Computed values

According to hybrid DFT (HSE06), AsSeI in P21/c has a calculated band-gap energy of 2.05 eV. According to DFT (r2SCAN), PbZrO4 in Cmmm has a calculated band-gap energy of 1.44 eV. According to hybrid DFT (HSE06), BiGaO3 in Pcca has a calculated band-gap energy of 3.11 eV. According to HSEsol, CuGeAsSe in R3m has a calculated band-gap energy of 0.00 eV. At the DFT (r2SCAN) level, Ti2ON in P4/mmm shows a calculated band-gap energy of 0.00 eV. At the an optimally tuned hybrid with spin-orbit coupling level, BaLa3MgAlO8 in Amm2 shows a calculated band-gap energy of 4.58 eV. According to DFT (r2SCAN), HfFeAl in Amm2 has a calculated band-gap energy of 0.00 eV. According to r2SCAN+rVV10, KBiTe2 in R-3m has a calculated band-gap energy of 1.43 eV. According to r2SCAN+rVV10, Sn2O3 in R-3 has a calculated band-gap energy of 2.65 eV. At the DD-RSH-CAM with spin-orbit coupling level, Mg2ZnAs2 in P3m1 shows a calculated band-gap energy of 1.13 eV. According to DFT (r2SCAN), AuSn2P in R-3m has a calculated band-gap energy of 0.00 eV. At the HSEsol level, Sr2PtB10 in Pbam shows a calculated band-gap energy of 0.05 eV. At the hybrid DFT (HSE06) level, GdScO3 in Pnma shows a calculated band-gap energy of 6.18 eV. Measurements on MgWO4 (P2/c) find a band gap of 4.06 eV (wolframite, direct, optical absorption). At the hybrid DFT (HSE06) level, wolframite-type MgWO4 in P2/c shows a calculated band-gap energy of 4.88 eV. When AgGaSe2 (I-42d) is measured, the band gap is 1.83 eV (chalcopyrite, 300 K). At the DD-r2SCANH with spin-orbit coupling level, chalcopyrite AgGaSe2 in I-42d shows a calculated band-gap energy of 1.57 eV. According to PBE0, petedunnite (CaZnSi2O6) in C2/c has a calculated band-gap energy of 6.90 eV. According to DFT (r2SCAN), Ag2InBO4 in I-4 has a calculated band-gap energy of 0.29 eV. According to hybrid DFT (HSE06), TaWO5 in P-1 has a calculated band-gap energy of 1.25 eV. According to DFT (r2SCAN), Sc6Se5 in C2/m has a calculated band-gap energy of 0.00 eV. According to hybrid DFT (HSE06), LuSb3O9 in Cc has a calculated band-gap energy of 3.00 eV. At the r2SCAN+rVV10 level, Na2CaI4 in Cmmm shows a calculated band-gap energy of 4.46 eV. At the DFT (r2SCAN) level, Ag2MgSiSe3S in Pc shows a calculated band-gap energy of 1.87 eV. When BiInS3 (Pnma) is measured, the band gap is 1.3 eV (film, 500 nm, optical absorption). At the hybrid DFT (HSE06) level, BiInS3 in P21/m shows a calculated band-gap energy of 1.96 eV. At the hybrid DFT (HSE06) level, Pr2SnSi2Se8 in Cc (remark: 4f levels left out) shows a calculated band-gap energy of 2.31 eV.